First-principles data

formula  symmetry  case  functional  remark  result  observed
Mg3PAs  Cmme  -2.4% uniaxial strain along [001]  PBEsol  -  longest center-to-vertex distance in the Mg coordination polyhedron 2.667 Å; strain averaged over the two transverse directions 0.600 %  -
trigonal In₄TeSe₂S  P3m1  -  PBE+D3  -  volume per atom 31 Å3/atom  -
orthorhombic Nb₃AsP₂  Imm2  -  PET-OMat-S (machine-learned potential)  -  formation energy from the elements -0.9 eV atom⁻¹  -
hexagonal Ge₃Si  P6̄m2  -  r2SCAN  without LO-TO splitting  top zone-centre optical mode 464 cm^-1  -
trigonal InBN₂  P3m1  -  PBE  without LO-TO splitting  top zone-centre optical mode 1121 cm^-1  -
Al2SbAs  P-4m2  -  PBE  -  formation energy from the elements -0.3 eV atom⁻¹  -
cubic TiCrCo₄  F4̄3m  -  PBE  -  near-Fermi-level density of states (DOS, window half-width ≈ 0.2 eV) 1.470 states/eV per atom; electron spin polarization in an energy window around EF -7.85 %; largest single-site spin moment (m_max) 2.451 μB  -
orthorhombic Pb₂SnTiO₆  Amm2  (001) in-plane biaxial strain of +0.5%  PBEsol  -  strain energy 0.386 meV per atom; mean in-plane stress σ∥ (positive = tensile) 1.050 GPa  -
CdC2Se2  Pc  -  PET-OMAD-S (machine-learned potential)  -  incompressibility 63 GPa  -
anatase TiO2  I41/amd  -  rev-vdW-DF2  -  orientationally averaged effective hole mass (harmonic average) 1.425 m_0  hole mass = 0.8 m_e (anatase, 298 K)
Sc2TiBiO6  R3  -  SevenNet-0 (machine-learned potential)  -  volume per atom 13 Å3/atom  -
SnGe4SeTe4  Cm  +2% biaxial strain in the (010) plane, other dimensions held  PET-OMAD-S (machine-learned potential)  -  strain energy 5.566 meV per atom; mean in-plane stress σ∥ (positive = tensile) 1.600 GPa  -
tetragonal LaBiAl₂O₆  P4/mmm  -  SevenNet-0 (machine-learned potential)  -  Voigt–Reuss–Hill shear modulus 108.1 GPa; Young's modulus E in the Hill approximation 274.3 GPa; elastic constant C11 309.7 GPa; elastic constant C12 136.3 GPa; elastic constant C13 138.8 GPa; elastic constant C33 331.9 GPa  -
orthorhombic In₂Ga₂AlAs₅  Imm2  (001) in-plane biaxial strain of +2.4%  PBEsol  -  a-axis length 4.221 Å; unit cell dimension b 4.226 Å; lattice parameter c 28.48 Å; density 5.037 g/cm^3; average nearest-neighbour interatomic distance 2.521 Å; shortest bond length from As to its first coordination sphere 2.489 Å  -
hexagonal AgIn  P6̄m2  uniaxially strained by +0.75% along [112̄0]  RPBE  -  frequency of the lowest Γ-point optical mode (negative values denote imaginary frequencies) 59.76 cm^-1  -
rhombohedral Na₂TaNbO₆  R3̄  uniaxially strained by -2% along [0001]  PBE  doubtful  orientationally averaged effective hole mass (harmonic average) 3.199 m_0  -
hexagonal NbMoN₂  P6̄m2  (0001) in-plane biaxial strain of -2%  PW91  -  near-Fermi-level density of states (DOS, window half-width ≈ 0.2 eV) 0.498 states/eV per atom; Fermi velocity averaged over the Fermi surface 3.633 10⁵ m/s; strain energy 17.22 meV per atom; mean in-plane stress σ∥ (positive = tensile) -13.66 GPa  -
BiNbC2  P63mc  -  r2SCAN+D3(BJ)-ATM  -  orientationally averaged effective hole mass (harmonic average) 0.457 m_0  -
tetragonal ScBiO₂S  I4mm  lattice parameters set to ScBiO₂Se values  MACE-MPA-0 (machine-learned potential)  -  frequency of the lowest Γ-point optical mode (negative values denote imaginary frequencies) -74.03 cm^-1  -
orthorhombic KCO₂  Pbam  applied [010]–[001] shear of +1.5%  PBE  -  electron effective mass m* 1.47 m_0  -
La2O3  P-3m1  on the lattice of Y2O3  PET-OMat-S (machine-learned potential)  -  Voigt–Reuss–Hill shear modulus 62.84 GPa; Young's modulus E in the Hill approximation 173.3 GPa; elastic constant C11 370.4 GPa; elastic constant C12 275.9 GPa; elastic constant C13 198.0 GPa; elastic constant C33 226.8 GPa  -
tetragonal TaWO₄  I4₁md  -  PET-OMat-S (machine-learned potential)  doubtful: it relaxed to a cell whose proportions differ from the given one's by over 8%  frequency of the lowest Γ-point optical mode (negative values denote imaginary frequencies) 89.03 cm^-1  -
tetragonal TiCo₂PdSi₈  P4/mmm  -  MACE-MPA-0 (machine-learned potential)  -  frequency of the lowest Γ-point optical mode (negative values denote imaginary frequencies) 88.35 cm^-1  -
Sr3Mo2O9  R-3c  -  PBE  -  calculated lowest direct bandgap 2.874 eV  -
Ba2BiSbO6  Fm-3m  +2.4% biaxial strain in the (001) plane, other dimensions held  PET-OMat-S+D3(BJ) (machine-learned potential)  -  strain energy 16.48 meV per atom; mean in-plane stress σ∥ (positive = tensile) 6.448 GPa  -
defect chalcopyrite ZnIn₂Te₄  -  (001) in-plane biaxial strain of +1%  HSE06@PBE  -  calculated E_gap 1.7 eV  unstrained ZnIn2Te4 (I-4): band gap = 1.4 eV (roughly, a direct gap, at an unstated temperature, by optical absorption)
tetragonal AlSi₂TaO₈  I4̄m2  -  revTPSS  -  electron effective mass m* 1.25 m_0  -
monoclinic Cu₂PbO₂  C2/c  -  PBE0  -  calculated lowest direct bandgap 2.555 eV  band gap = 1.7 eV (powder, optical measurement)
zinc-blende SnC  -  -  optB88-vdW  -  orientationally averaged effective hole mass (harmonic average) 0.206 m_0; Voigt–Reuss–Hill shear modulus 88.28 GPa; Young's modulus E in the Hill approximation 209.9 GPa; elastic constant C11 190.7 GPa; elastic constant C12 73.26 GPa; elastic constant C44 116.0 GPa  -
trigonal AlVC₂  P3m1  uniaxially strained by +1% along [0001]  PBEsol  -  volume per atom 10 Å3/atom  -
matlockite-type BaFCl  -  -  PBEsol  without LO-TO splitting  top zone-centre optical mode 283 cm^-1  -
orthorhombic InAgO  Cmme  -  PBE  doubtful: it includes the strain energy of another functional's geometry  formation energy from the elements -0.3 eV atom⁻¹  -